DFT results

HISS run on HfPSe in Immm finished: cell volume per atom = 18.7 A^3/atom
DFT-r2SCAN run on Cd5OSe4 in I-4m2 finished: cell volume per atom = 25.6 A^3/atom
DFT-HSE06 run on SiSn in R-3m finished: cell volume per atom = 27.1 A^3/atom
DFT-HSE06 run on Sr3AsBi in Pmmn finished: cell volume per atom = 36.5 A^3/atom
DFT-r2SCAN run on LaTaAs in P4/nmm finished: cell volume per atom = 22.9 A^3/atom
DFT-HSE06 run on Al4CSO3 in Cmc21 finished: cell volume per atom = 13.5 A^3/atom
SCAN+rVV10 run on TaWS3Se in P3m1 finished: cell volume per atom = 19.4 A^3/atom
DFT-PBEsol run on Al2GaN3 in I4/mmm, under biaxial strain of +0.8% in the (001) plane finished: cell volume per atom = 8.7 A^3/atom
DFT-PBEsol run on 8H-zinc sulfide in P63mc, pressure: 3 GPa finished: cell volume per atom = 18.6 A^3/atom; vs observed: ZnS (8-layer polytype, P63mc) at ambient pressure: volume = 19.71 Å³/atom (diffraction)
AFQMC run on zinc blende Si0.5Ge0.5 in F-43m finished: cell volume per atom = 21.1 A^3/atom
DFT (LDA) run on ordered Ga0.5Al0.5As in P2/m finished: cell volume per atom = 22.8 A^3/atom
DFT-PBEsol run on In2B2PSb3 in R3m finished: cell volume per atom = 23.2 A^3/atom
PET-OMat-S (machine-learned potential) run on Mn2BeO3 in Imm2 (remark: not the ground state) finished: cell volume per atom = 11.4 A^3/atom
MACE-MPA-0 (machine-learned potential) run on BaScP in P4/nmm finished: cell volume per atom = 32.0 A^3/atom
HISS+SOC run on InSn in P-1 finished: cell volume per atom = 26.7 A^3/atom
r²SCAN+SOC run on Cd2HgZn3S6 in P3m1 finished: cell volume per atom = 22.4 A^3/atom
r²SCANh run on Hg2Mg2Se3Te in R3m, under biaxial strain of +2% in the (11-20) plane finished: cell volume per atom = 30.0 A^3/atom
DFT-r2SCAN run on Pt3Mo in P63/mmc finished: cell volume per atom = 15.2 A^3/atom
TM run on NaBC in P63/mmc, under biaxial strain of -1.5% in the (0001) plane finished: cell volume per atom = 9.1 A^3/atom
PET-OMat-S (machine-learned potential) run on MoHf2 in I4/mmm finished: cell volume per atom = 20.0 A^3/atom
PET-MAD-S 1.6 (machine-learned potential) run on AuCuBa4 in P2/m finished: cell volume per atom = 41.0 A^3/atom
DFT-PBEsol run on NiCuSb2 in P-3m1 finished: cell volume per atom = 17.9 A^3/atom; vs observed: volume = 18.26 Å³/atom (diffraction)
DFT-r2SCAN run on La2Ge2Se in R-3m, pressure: 8 GPa finished: cell volume per atom = 23.7 A^3/atom
PET-OMAD-S (machine-learned potential) run on Si3Ge4 in R-3m finished: cell volume per atom = 21.4 A^3/atom
DFT-PBEsol run on AlAg2 in Cmc21 finished: cell volume per atom = 16.5 A^3/atom
DFT-PBEsol run on Sr2MgAlIn2 in Cm finished: cell volume per atom = 28.0 A^3/atom
MS-PBEl run on Ga2Hf2La in I4/mmm finished: cell volume per atom = 22.9 A^3/atom
SCAN run on GaCa2Ge in Amm2 finished: cell volume per atom = 25.3 A^3/atom
DFT-PBEsol run on WMoPt2 in Pmm2 finished: cell volume per atom = 15.0 A^3/atom
DFT (LDA) run on MoCr3Ti2 in R-3m finished: cell volume per atom = 13.5 A^3/atom
DFT (LDA) run on GeBiTe2Se in C2, under biaxial strain of +1% in the (001) plane finished: cell volume per atom = 30.4 A^3/atom
vdW-DF-cx run on Li5PS in P4/mmm, +0.8% axial strain in the [001] direction finished: cell volume per atom = 14.3 A^3/atom